Calculated properties

When Ca4AsSeSCl [No. 119] (-0.5% [100] uniaxial strain) is calculated with HSE, the calculated minimum direct energy gap is 2.261 eV.
When TiCo2Pt [No. 123] is calculated with r2SCAN+rVV10 (remark: doubtful), the DOS near EF (about ±0.2 eV) is 0.528 states/eV per atom, the mean Fermi velocity ⟨vF⟩ is 3.106 10⁵ m/s, the spin polarization near the Fermi level is -89.09 % and the highest spin moment of any atom is 1.394 μ_B.
When BaTiIrGa [No. 216] is calculated with r²SCAN, the lowest zone-center optical phonon frequency (negative if imaginary) is 92.05 cm-1.
We ran HISS on B2 NiMn [Pm-3m] (+4.5% uniaxial strain along [111], other dimensions held) and found that its calculated VBM–CBM gap is 0.00 eV. Experiment gives unstrained NiMn (L1_0, P4/mmm) a band gap of 0 eV (a metal, no gap).
We ran HSEsol+SOC on BaHOBr [No. 186] and found that its lowest zone-center optical phonon frequency (negative if imaginary) is 21.50 cm-1.
We ran LDA on Na3SeF [No. 221] and found that its volume is 17.0 Å3/atom.
When LuAgF4 [No. 123] is calculated with HSE, the crystal density is 6.998 g cm⁻³, the average nearest-neighbour interatomic distance is 2.314 angstrom, the lattice parameter along the a axis is 3.787 angstrom, the cell parameter along the c axis is 5.938 angstrom and the Lu-site bond length averaged over the 8 nearest neighbours is 2.265 angstrom.
When MgCd3Hg2S6 [No. 156] (-0.8% [11-20] uniaxial strain) is calculated with BEEF-vdW, the volume is 26.4 Å3/atom.
When γ′-Ni3Al [No. 221] is calculated with LDA+SOC, the total magnetic moment per atom is 0.14 μ_B/atom. As measured, Ni3Al (Pm-3m) has a net moment of 0.0563 μB/atom (at a low temperature).
When Mg3Y2Mn [No. 123] is calculated with rMS-RPBEl (remark: doubtful: it relaxed to a cell whose proportions differ from the given one's by over 8%), the formation energy per atom is 0.01 eV atom⁻¹.
We ran HSE on Ge2SO3 [No. 8] and found that its CBM effective mass is 0.36 m₀.
We ran r²SCAN on WMo3 [No. 71] (constrained to the TiMo3 lattice) and found that its lowest zone-center optical phonon frequency (negative if imaginary) is 135.2 cm-1, its λ is 0.366 and its mean free path of electrons at 300 K is 14.49 nm.
We ran SevenNet-0 (machine-learned potential) on BaIrRhO6 [No. 149] (uniaxial ε_[0001] = +1%, ε⊥ = 0) and found that its lowest zone-center optical phonon frequency (negative if imaginary) is 79.49 cm-1.
When ZnCN2 [R-3m] is calculated with GGA-PBEsol, the CBM effective mass is 0.69 m₀.
When RbHS [No. 11] ((010) biaxial strain, ε∥ = +1.5%, ε⊥ = 0) is calculated with r2SCAN+D3(BJ)-ATM, the static dielectric constant ε0 is 5.9.
When wurtzite GaN (biaxially strained by +1% in the (10-10) plane) is calculated with GAM, the static dielectric constant ε0 is 11.8. Experimentally, unstrained GaN (wurtzite, P63mc) has a static permittivity of 8.9.
We ran EAM (force field) on Ti2Ni [No. 139] (constrained to the Ti2Pd lattice) (remark: without LO-TO splitting) and found that its ω_max(Γ) is 226 cm-1.
When Au3VS3Se [No. 160] is calculated with DSH, the calculated VBM–CBM gap is 1.73 eV.
When TiSTe [No. 12] is calculated with rVV10, the formation energy per atom is -1.03 eV atom⁻¹.
When ZrHfTiO [No. 71] is calculated with GGA-PBEsol, the bulk modulus B is 149 GPa.
We ran HSE on Heusler ZrNi2In [Fm-3m] and found that its volume is 15.4 Å3/atom.
When Sn2O3 [C2/m] (+1% biaxial strain in the (001) plane) is calculated with r2SCAN+D3(BJ) (remark: without LO-TO splitting), the ω_max(Γ) is 685 cm-1.
We ran LDA on Pb2CdI6 [No. 162] (biaxially strained by -0.75% in the (0001) plane) and found that its strain energy per atom is 0.496 meV/atom and its average of the two in-plane principal stresses (tension taken as positive) is -0.282 GPa.
When SrRu2GeAs [No. 107] (biaxially strained by +1% in the (001) plane) is calculated with HISS, the calculated VBM–CBM gap is 0.00 eV.